{"formula": "hexagonal CaYNi2As2", "sg": "P63/mmc", "case": "V_Y^0 defect, 36-atom cell, μi = μi(pure element)", "xc": "mBEEF", "remark": "doubtful: it includes the strain energy of another functional's geometry", "formation enthalpy [eV]": 4.99}
{"formula": "rhombohedral Cd3Sn3WO12", "sg": "R3", "case": "Cd_Sn^0 defect, calculated in a cell of 38 atoms", "xc": "r2SCAN+D3(BJ)", "net spin magnetization integrated over the cell [μ_B]": 2, "largest single-site spin moment (m_max) [μ_B]": 0.353}
{"formula": "tetragonal HfNi2Si2", "sg": "I4/mmm", "xc": "r2SCAN-L", "electronic density of states near the Fermi level (within about 0.4 eV) [states/eV per atom]": 0.551}
{"formula": "rhombohedral Ca2Rh3Al", "sg": "R-3m", "case": "Zn_Al defect, substituted fraction x = 1/4", "xc": "HSE12s", "electronic density of states near the Fermi level (within about 0.4 eV) [states/eV per atom]": 0.395}
{"formula": "ScIrGa", "sg": "Pnma", "xc": "DFT-PBEsol", "average volume per atom [Å^3/atom]": 16.6}
{"formula": "Ag7Al3", "sg": "P1", "case": "neutral Al vacancy (site 1 of 3), 30-atom cell, Al-rich", "xc": "DFT-PBEsol", "formation enthalpy [eV]": 0.97}
{"formula": "rhombohedral TiIr2RhAl4 (11-20) surface", "sg": "R-3m", "case": "slab thickness = 6.4 Å", "xc": "DFT-PBEsol", "remark": "not the ground state", "vacuum work function [eV]": 4.60}
{"formula": "V2Mo5", "sg": "C2/m", "xc": "DFT-r2SCAN", "E_form [eV/atom]": -0.12}
{"formula": "tetragonal La6ZnIn", "sg": "I4/mmm", "xc": "DFT-r2SCAN", "electronic density of states near the Fermi level (within about 0.2 eV) [states/eV per atom]": 1.211}
{"formula": "Sc6Ru5Co", "sg": "Immm", "case": "(001) surface, 6.7 Å film", "xc": "vdW-DF-cx", "vacuum work function [eV]": 3.95}
{"formula": "monoclinic CaPd6In6", "sg": "C2/m", "case": "V_Pd^0 defect (site 1 of 2), calculated in a cell of 26 atoms", "xc": "HSEsol", "electronic density of states near the Fermi level (within about 0.4 eV) [states/eV per atom]": 0.371}
{"formula": "trigonal CuAl3", "sg": "P-3m1", "xc": "DFT-r2SCAN", "electronic density of states near the Fermi level (within about 0.4 eV) [states/eV per atom]": 0.335}
{"formula": "tetragonal Ti2Ni (110) surface", "sg": "I4/mmm", "case": "slab thickness = 12.6 Å", "xc": "DFT (LDA)", "vacuum work function [eV]": 3.94}
{"formula": "triclinic In2Se5", "sg": "P1", "case": "S_Se defect (site 4 of 5), substituted fraction x = 1/20", "xc": "HSE06+D3(BJ)", "calculated widest gap in the density of states around EF [eV]": 1.933, "calculated energy gap between occupied and unoccupied states [eV]": 1.933}
{"formula": "orthorhombic Ni5As2 (110) surface", "sg": "Ibam", "case": "slab thickness = 10.3 Å", "xc": "r2SCAN+rVV10", "calculated Eg [eV]": 0.00}
{"formula": "alpha-CuInSe2", "case": "W_Cu defect, 25% W substitution", "xc": "DFT-PBEsol", "calculated energy gap between occupied and unoccupied states [eV]": 0.000}
{"formula": "rhombohedral ZnInPS", "sg": "R3m", "xc": "r2SCAN+D3(BJ)", "mh* (harmonic average over directions) [m0]": 0.256}
{"formula": "tetragonal Fe6Ga2N", "sg": "P4/mmm", "case": "O_N defect, substituted fraction x = 1/4", "xc": "OFR2", "remark": "doubtful: it includes the strain energy of another functional's geometry", "substitution energy [eV]": -0.57}
{"formula": "tetragonal Pb2SSe", "sg": "P4/nmm", "xc": "DFT-HSE06", "calculated Eg [eV]": 0.78, "experiment": "PbS0.5Se0.5 (alloy, Fm-3m): band gap = 0.33 eV (300 K)"}
{"formula": "tetragonal Ca3Cu4Ga4", "sg": "I-42m", "xc": "DFT-HSE06", "electronic density of states near the Fermi level (within about 0.4 eV) [states/eV per atom]": 0.381}
{"formula": "SrIrRhO6", "sg": "P312", "case": "neutral Sr interstitial, 27-atom cell, from the pure elements", "xc": "DFT-PBEsol", "remark": "doubtful", "formation enthalpy [eV]": -2.71}
{"formula": "TaW2MoS8", "sg": "Cm", "case": "neutral Mo-on-W antisite (site 2 of 2), 24-atom cell", "xc": "mBEEF", "electronic density of states near the Fermi level (within about 0.4 eV) [states/eV per atom]": 0.247}
{"formula": "monoclinic Ca2GaAl2", "sg": "C2/m", "case": "Sn_Ga defect, substituted fraction x = 1/6", "xc": "DFT-HSE06", "substitution energy [eV]": -0.05}
{"formula": "trigonal RhNi2Te6 (10-10) surface", "sg": "P-31m", "case": "slab thickness = 11.6 Å", "xc": "DFT-PBEsol", "surface energy σ [J/m2]": 0.77}
{"formula": "orthorhombic AgCo2GaF8", "sg": "Cmmm", "case": "H_i^0 defect, calculated in a cell of 24 atoms", "xc": "PBEsol+SOC", "remark": "not the ground state", "net spin magnetization integrated over the cell [μ_B]": 10.99, "largest single-site spin moment (m_max) [μ_B]": 2.507, "maximum absolute site-resolved orbital moment m_orb [μ_B]": 0.241}
{"formula": "Fr4Zn2Cd2Sb3As", "sg": "Imm2", "xc": "PET-MAD-S 1.6 (machine-learned potential)", "E_form [eV/atom]": -0.44}
{"formula": "AgFeO2", "sg": "C2/c", "case": "(001) surface, 5.0 Å film", "xc": "HISS", "remark": "doubtful: the run may have ended in a false, metastable or unconverged electronic or spin state", "largest single-site spin moment (m_max) [μ_B]": 2.632}
{"formula": "triclinic LaPdAl11", "sg": "P-1", "case": "O_i^0 defect, 26-atom cell, μi = μi(pure element)", "xc": "OFR2", "remark": "doubtful: it includes the strain energy of another functional's geometry", "formation enthalpy [eV]": -3.94}
{"formula": "Sr2OTe", "sg": "Cmcm", "case": "(110) surface, 12.2 Å film", "xc": "DFT (LDA)", "remark": "doubtful: it includes the strain energy of another functional's geometry", "surface energy σ [J/m2]": 0.72}
{"formula": "LiTaIrAl", "sg": "F-43m", "case": "(110) surface, 10.8 Å film", "xc": "vdW-DF-C09", "vacuum work function [eV]": 3.48}
{"formula": "BiAs3Se3O4", "sg": "Amm2", "xc": "SCAN+rVV10", "remark": "doubtful: it includes the strain energy of another functional's geometry", "mixing enthalpy with respect to Amm2 Bi4Se3O4 and Amm2 As4Se3O4 [meV per atom]": 28.65}
{"formula": "monoclinic Ru4NiSi5 (100) surface", "sg": "C2/m", "case": "slab thickness = 5.9 Å", "xc": "DFT-PBEsol", "vacuum work function [eV]": 4.76}